Calculated properties

PBEsol+DMFT predicts that FeC<sub>6</sub>Ge<sub>2</sub>N<sub>6</sub> in P-3 has a max. long-lived d moment (PM state) of 0.000 μB and a largest instantaneous d-shell moment m<sub>inst</sub> of 1.434 μB. PBEsol gives Mn<sub>2</sub>FeCo<sub>4</sub>Ni<sub>5</sub> in Pmm2 ((001) in-plane biaxial strain of +3%, no out-of-plane cell relaxation) a total magnetic moment per atom of 1.38 μB/atom. r²SCAN+rVV10 gives Nb2W2CN2 in Imm2 a calculated band gap E<sub>g</sub> of 0.00 eV. EAM (force field) predicts that CoPt in Amm2 has a shear modulus (VRH average) of 51.68 GPa, a VRH-averaged elastic modulus E of 144.0 GPa, a ν<sub>VRH</sub> of 0.393, a v<sub>L</sub> (polycrystal) of 4.210 km/s, an isotropic aggregate V<sub>S</sub> of 1.765 km/s and a θ<sub>D</sub> from the mean sound velocity of 254.6 K. In the lab, CoPt (phase not stated) shows a Young's modulus of 196.13 GPa (tempered after quenching, partly ordered). rev-vdW-DF2 gives Ti<sub>4</sub>PtS<sub>10</sub> in C2/m (fixed Sn<sub>4</sub>PtS<sub>10</sub> cell) (remark: doubtful) an electron effective mass of 1.67 m0. LDA predicts that SrPtH<sub>4</sub> in Immm has a heat of formation of -0.74 eV per atom. r2SCAN gives intermetallic Ru2RhAgAl6 in Amm2, #38 an electronic density of states near the Fermi level (within about 0.2 eV) of 0.294 states/eV per atom. LAK gives Ba<sub>3</sub>ZrTi<sub>2</sub>O<sub>9</sub> in Amm2 (biaxial ε<sub>∥</sub> = +1%, (001) plane) an electron effective mass of 0.80 m0. r²SCAN-L gives Ti<sub>2</sub>MnSe<sub>3</sub>S<sub>3</sub> in Cm an electronic density of states near the Fermi level (within about 0.2 eV) of 0.190 states/eV per atom, a spin polarization near E<sub>F</sub> of 8.54 % and a maximum spin magnetic moment on a single atom of 3.020 μB. HSE06 gives CsICl<sub>6</sub> in R-3 (biaxial ε<sub>∥</sub> = -4.5%, (0001) plane) a calculated band gap E<sub>g</sub> of 3.32 eV. r2SCAN predicts that VHfCN in R3m (+1.5% uniaxial strain along [1-100], other dimensions held) has an electronic density of states near the Fermi level (within about 0.2 eV) of 0.457 states/eV per atom, an average Fermi velocity of 3.954 10⁵ m/s, an energy relative to the unstrained structure of 3.706 meV atom⁻¹ and an applied uniaxial stress (σ > 0 for tension) of 7.607 GPa. PBEsol predicts that NaGdRuH<sub>6</sub> in F-43m has a total magnetic moment per atom of 0.78 μB/atom. SCAN+rVV10 predicts that TiSn<sub>3</sub>SSe<sub>7</sub> in P3m1 (P = 2 GPa) has an average volume per atom of 23.6 Å^3/atom. PBE0@PBE predicts that Ba2ZrSnO6 in P4/mmm has a calculated band gap E<sub>g</sub> of 4.77 eV. As measured, BaZr0.5Sn0.5O3 (alloy, Pm-3m) has a band gap of 4.2 eV (UV-vis diffuse reflectance at room temperature). PBEsol gives Co<sub>2</sub>CuIn<sub>2</sub> in I4/mmm (uniaxial strain ε = +1.2% along [100]) a c of 16.30 Å, a theoretical density of 9.347 g/cm^3, a nearest-neighbor distance averaged over all atoms of 2.608 Å, a minimum distance from Co to its nearest neighbors of 2.430 Å, a longest Co–X distance (X = first-shell neighbor) of 3.019 Å and a mean transverse normal strain of -0.562 %. LAK predicts that TaNi<sub>6</sub>Cd in P4/mmm (biaxial ε<sub>∥</sub> = -3%, (001) plane) has an electronic density of states near the Fermi level (within about 0.2 eV) of 0.839 states/eV per atom, an energy relative to the unstrained structure of 14.92 meV atom⁻¹ and an average in-plane stress (tensile positive) of -6.803 GPa.